According to HSE06, substitutional cobalt on the tantalum site (Co_Ta) in M-type LuTaO4 (1 out of 4) has a computed largest energy gap near the Fermi level of 1.902 eV, a computed HOMO-LUMO energy gap ΔEHL of 1.902 eV, a total spin moment ms of the cell of 2 μB and a maximum spin magnetic moment on a single atom of 0.942 μB. At the HSE06 level, substitutional indium on the tin site (In_Sn) (next to 3 S) in Sn2SSe in R3m, No. 160 (1 out of 14) shows a computed largest energy gap near the Fermi level of 0.360 eV and a computed HOMO-LUMO energy gap ΔEHL of 0.000 eV. At the r2SCAN+rVV10 level, Mn3WO6 in R-3, No. 148 (remark: not the ground state) shows a computed largest energy gap near the Fermi level of 1.082 eV and a computed HOMO-LUMO energy gap ΔEHL of 1.082 eV. According to AM05, keatite (SiO2) in P43212, No. 96 has a computed largest energy gap near the Fermi level of 5.944 eV and a computed HOMO-LUMO energy gap ΔEHL of 5.944 eV. In the lab, SiO2 (phase not stated) shows a band gap of 9.0 eV (300 K). At the vdW-DF3-opt2 level, Sc4C3 in I-43d, No. 220 shows a computed largest energy gap near the Fermi level of 0.235 eV and a computed HOMO-LUMO energy gap ΔEHL of 0.235 eV. According to PBEsol, substitutional cadmium on the copper site (Cd_Cu) in Cu2ZnI4 in I-42m, No. 121 (1 out of 10) (remark: doubtful: the moment doesn't fit the electron count, so bands are partly filled on this k-mesh) has a computed largest energy gap near the Fermi level of 1.190 eV and a computed HOMO-LUMO energy gap ΔEHL of 0.000 eV. Experimentally, Cu2ZnI4 (I-42m) has a band gap of 3.1 eV (film, optical absorption). At the N12 level, a neutral missing indium atom (v_In) in Fr2AgInCl6 in Fm-3m, No. 225 (40-atom supercell) (remark: doubtful: the moment doesn't fit the electron count, so bands are partly filled on this k-mesh) shows a computed largest energy gap near the Fermi level of 1.991 eV and a computed HOMO-LUMO energy gap ΔEHL of 0.000 eV. According to WC, LiNbO2 in P63/mmc, No. 194 has a computed largest energy gap near the Fermi level of 2.029 eV and a computed HOMO-LUMO energy gap ΔEHL of 1.633 eV. According to HSE06, Mg2Cd3Se3Te2 in Cm, No. 8 has a computed largest energy gap near the Fermi level of 1.245 eV and a computed HOMO-LUMO energy gap ΔEHL of 1.245 eV. According to PBEsol, a neutral missing tellurium atom (v_Te) in BeZnSeTe in Pmm2, No. 25 (32-atom supercell) has a computed largest energy gap near the Fermi level of 1.559 eV and a computed HOMO-LUMO energy gap ΔEHL of 1.559 eV. According to HSEsol, Pd substituting for V in scheelite-type YVO4 in I41/a (1 in 8) has a computed largest energy gap near the Fermi level of 1.367 eV, a computed HOMO-LUMO energy gap ΔEHL of 1.367 eV, a total spin moment ms of the cell of 1 μB and a maximum spin magnetic moment on a single atom of 0.333 μB. Experiment gives undoped YVO4 (zircon, I41/amd) a band gap of 3.8 eV (single crystal, optical absorption and reflectance). At the LAK level, a neutral Sb vacancy in Al7P4Sb3 in R3 (42-atom cell) (remark: doubtful) shows a computed largest energy gap near the Fermi level of 0.609 eV. At the HSE06 level, a neutral Na vacancy (site 2 of 2) in NaYO2 in C2/c (32-atom cell) shows a computed largest energy gap near the Fermi level of 5.290 eV, a computed HOMO-LUMO energy gap ΔEHL of 0.297 eV, a total spin moment ms of the cell of 1 μB and a maximum spin magnetic moment on a single atom of 0.372 μB. At the r²SCAN level, Pt substituting for Ge in LiNbO3-type ZnGeO3 in R3c (1 in 8) shows a computed largest energy gap near the Fermi level of 2.188 eV and a computed HOMO-LUMO energy gap ΔEHL of 2.188 eV. According to HSE06, Rb4TlF5 in I4, No. 79 has a computed largest energy gap near the Fermi level of 5.784 eV and a computed HOMO-LUMO energy gap ΔEHL of 5.784 eV. According to optPBE-vdW, TiVCl6 in C2/m, No. 12 (remark: doubtful) has a computed largest energy gap near the Fermi level of 0.409 eV. At the HSE06 level, Ga2Al2AsSb3 in Pm, No. 6 shows a computed largest energy gap near the Fermi level of 1.070 eV and a computed HOMO-LUMO energy gap ΔEHL of 1.070 eV. At the WC level, half-Heusler TiPdGe shows a computed largest energy gap near the Fermi level of 0.678 eV and a computed HOMO-LUMO energy gap ΔEHL of 0.678 eV. According to HSE06, substitutional vanadium on the titanium site in tetragonal PbTiO3 in P4mm, No. 99 (1 out of 8) has a computed largest energy gap near the Fermi level of 3.247 eV, a computed HOMO-LUMO energy gap ΔEHL of 3.247 eV, a total spin moment ms of the cell of 1 μB and a maximum spin magnetic moment on a single atom of 0.773 μB. At the HSE06 level, substitutional rhenium on the lithium site (Re_Li) in ferroelectric LiNbO3 (1 out of 14) shows a computed largest energy gap near the Fermi level of 2.297 eV and a computed HOMO-LUMO energy gap ΔEHL of 2.175 eV. In experiments on undoped LiNbO3 (trigonal, R3c), the band gap is 4.0 eV. At the B1WC level, a neutral missing platinum atom (v_Pt) in K2PtTe2 in C2/m, No. 12 (35-atom supercell) shows a computed largest energy gap near the Fermi level of 0.892 eV. According to DD-PBE0, a neutral missing zinc atom (v_Zn) (site 2 of 2) in Mg2Zn2STe3 in Pm, No. 6 (32-atom supercell) (remark: doubtful: a hybrid seldom loses a moment, so this one has probably kept a false state from its start) has a computed largest energy gap near the Fermi level of 2.111 eV, a total spin moment ms of the cell of 0.000 μB and a maximum spin magnetic moment on a single atom of 0.000 μB. According to r²SCAN, neutral copper in an interstitial position (Cu_i) in Ba3In2O5Se in P4/mmm, No. 123 (33-atom supercell) (remark: doubtful) has a computed largest energy gap near the Fermi level of 1.162 eV and a computed HOMO-LUMO energy gap ΔEHL of 0.000 eV. At the HSE06 level, monoclinic LaTaO4 in P21/c, No. 14 shows a computed largest energy gap near the Fermi level of 5.097 eV and a computed HOMO-LUMO energy gap ΔEHL of 5.097 eV. At the LDA level, hexagonal YGaO3 in P63cm, No. 185 shows a computed largest energy gap near the Fermi level of 2.990 eV and a computed HOMO-LUMO energy gap ΔEHL of 2.990 eV. At the HSE06 level, a neutral missing mercury atom (v_Hg) in Tl2HgSiTe4 in I-42m, No. 121 (32-atom supercell) (remark: doubtful: a hybrid seldom loses a moment, so this one has probably kept a false state from its start) shows a computed largest energy gap near the Fermi level of 0.818 eV, a total spin moment ms of the cell of 0.000 μB and a maximum spin magnetic moment on a single atom of 0.000 μB. At the DD-RSH-CAM level, substitutional cadmium on the gallium site (Cd_Ga) in Ga2Al3N5 in Imm2, No. 44 (1 out of 10) shows a computed largest energy gap near the Fermi level of 2.853 eV, a computed HOMO-LUMO energy gap ΔEHL of 1.484 eV, a total spin moment ms of the cell of 1 μB and a maximum spin magnetic moment on a single atom of 0.398 μB. In the lab, Al0.6Ga0.4N (alloy, wurtzite, P63mc) shows a band gap of 4.72 eV (film, 295 K, optical transmission). At the HSE06 level, Pb2SSe in P4mm, No. 99 shows a computed largest energy gap near the Fermi level of 0.697 eV and a computed HOMO-LUMO energy gap ΔEHL of 0.697 eV. In experiments on PbS0.5Se0.5 (alloy, Fm-3m), the band gap is 0.33 eV (300 K). According to BEEF-vdW, substitutional zinc on the vanadium site (Zn_V) in MgVO3 in Cmcm, No. 63 (dopant: Zn, 8.33%) has a computed largest energy gap near the Fermi level of 0.425 eV and a computed HOMO-LUMO energy gap ΔEHL of 0.000 eV. At the HISS level, a neutral missing manganese atom (v_Mn) (site 1 of 2) in Co2Mn3O8 in C2/m, No. 12 (26-atom supercell) shows a computed largest energy gap near the Fermi level of 3.010 eV, a computed HOMO-LUMO energy gap ΔEHL of 3.010 eV, a total spin moment ms of the cell of 1 μB and a maximum spin magnetic moment on a single atom of 3.123 μB. According to HSE06, substitutional phosphorus on the tellurium site (P_Te) (next to 4 Cd) in Cd3HgSeTe3 in P3m1, No. 156 (1 out of 12) has a computed largest energy gap near the Fermi level of 0.725 eV and a computed HOMO-LUMO energy gap ΔEHL of 0.000 eV. At the HSE06 level, a neutral selenium-on-tellurium antisite defect (Se_Te) (site 1 of 5) in Pb2Sn8Se5Te5 in P1, No. 1 (40-atom supercell) (remark: doubtful: the k-points may have missed a band edge, or a crossing of bands) shows a computed largest energy gap near the Fermi level of 0.364 eV and a computed HOMO-LUMO energy gap ΔEHL of 0.364 eV.